Calculated properties

O'3-NaNiO2 [C2/m] by HSE06 hybrid DFT (remark: not the ground state) => largest on-site spin moment 0.930 μB [measured: ordered moment = 1 μB (monoclinic Jahn-Teller distorted layered structure, powder, for Ni, neutron diffraction)]
zinc-blende AlAs [F-43m] by GW (G₀W₀@PBE) => computed minimum direct band gap 2.730 eV [measured: smallest direct gap = 3.02 eV (zincblende, 300 K, earlier measurement quoted from literature)]
beta-V2O5 [#11] by PBE+D3(BJ) => minimum optical phonon frequency ω_min at the Γ point (imaginary modes negative) 87.48 1/cm
WIrO4 [Pmmm] by DFT (PBE) => maximum first-shell bond length around tungsten 2.061 angstrom
Ge2Sc4Se3Te5 [#160] by DFT-LDA => formation energy -1.0 eV per atom
rock-salt RbCl [#225] by r2SCAN+D3(BJ) => bulk elastic modulus 19 GPa [measured: bulk modulus = 16 GPa (cubic, polycrystal, 293 K)]
HfTiS4 [#115] by DFT (PBEsol) => computed minimum direct band gap 0.300 eV
MnFe2Co2 [#69], +2.25% biaxial strain in the (001) plane, other dimensions held by MEAM (force field) (remark: doubtful: it relaxed to a cell whose proportions differ from the given one's by over 8%) => strain energy per atom 13.97 meV/atom, average in-plane stress (σ_xx + σ_yy)/2 (tensile > 0) 8.175 GPa
ZrSnSe4 [P2/m] by DFT-LDA (remark: without LO-TO splitting) => highest-frequency Γ mode without LO–TO splitting 249 1/cm
In2GaAlO6 [#146], +1% uniaxial strain along [0001] by mBJ => CBM effective mass 0.33 m0
Ti2Sn2S7Se [#156], -0.8% uniaxial strain along [1-100] by PBE+D3(BJ) => strain energy per atom 0.595 meV/atom, uniaxial normal stress (compression negative) -1.031 GPa
NiAs-type MoN by SCAN => mean magnitude of the group velocity on the Fermi surface 7.392 10⁵ m/s
Sr4ScNbSe8 [#12], at 6 GPa by DFT (PBE) => maximum first-shell bond length around niobium 2.555 angstrom, volume strain ε_V -10.20 %
MoB2 [P63/mmc] by rVV10 => density of states N(E) averaged over approximately E_F ± 0.4 eV 0.280 states/eV per atom
Mo2C [Fd-3m] by SevenNet-0 (machine-learned potential) => formation energy -0.2 eV per atom [measured: Mo2C (phase not stated): formation enthalpy = -10.9 kcal/mol (298 K)]
Mn2CoNi [#123] by DFT-LDA => density of states N(E) averaged over approximately E_F ± 0.2 eV 0.674 states/eV per atom, spin polarization P close to the Fermi level 46.96 %, largest on-site spin moment 3.446 μB
wolframite-type ScTaO4, at 5 GPa by DFT (PBE) => cell volume per atom 12 Å³/atom
LaTi3Si4 [#6], -1.2% biaxial strain in the (010) plane by revTPSS => density of states N(E) averaged over approximately E_F ± 0.2 eV 0.567 states/eV per atom
ScAl3N4 [P-43m] by DFT (PBE) => cell volume per atom 12 Å³/atom
Cd2BiAsS6 [#162] by DFT (PBE) => cell volume per atom 26 Å³/atom
PtMoS4 [Imma] by PET-MAD-S 1.6 (machine-learned potential) => bulk elastic modulus 56 GPa
BiO2 [#136] by DFT-LDA => density of states N(E) averaged over approximately E_F ± 0.2 eV 0.372 states/eV per atom
SnPb6Ge7 [#5] by DFT (PBEsol) => cell volume per atom 31 Å³/atom
beta-Si3N4, +1.5% biaxial strain in the (0001) plane, other dimensions held by GFN1-xTB (tight binding) => CBM effective mass 1.25 m0 [measured: Si3N4 (amorphous): electron mass = 0.5 m_e (film, approximate value)]